According to TASK, CoTiCl6 [R-3] has a total magnetic moment per atom of 0.4 μ_B/atom.
In the lab, unstrained MoS2 (2H, P63/mmc) shows a hole mass of 0.8 m_e (in the basal plane, 20 K, ARPES). At the rev-vdW-DF2 level, 3R-MoS2 (sheared by +6.75% between the [11-20] and [0001] axes) shows a hole effective mass (harmonic mean over directions) of 0.745 m0, an E(ε) − E(0) of 4.476 meV per atom and a τ of 1.153 GPa.
At the DFT-HSE06 level, Pb2Mg2S3Se [R3m] shows a calculated direct gap Eg,dir of 1.836 eV.
At the DFT-HSE06 level, MgCuAgZn6 [Cm] (+1.5% biaxial strain in the (010) plane) shows a calculated band-gap energy of 0.0 eV.
According to DFT-HSE06, LaAuAg [I4mm] (in the HfAuAg lattice) has a near-Fermi-level density of states (DOS, window half-width ≈ 0.2 eV) of 0.323 states/eV per atom and an average Fermi velocity of 8.203 10⁵ m/s.
According to LAK, InGaSb2 [R-3m] has an E_form of 0.1 eV/atom.
According to DFT-PBEsol, Cu2HgHfS3Se [Cm] has an electron band mass of 0.47 m0.
At the PET-OMat-S (machine-learned potential) level, Ni2SnCuIn2 [P-6m2] shows a lowest optical-branch frequency at the BZ center (negative for an imaginary mode) of -72.85 cm⁻¹.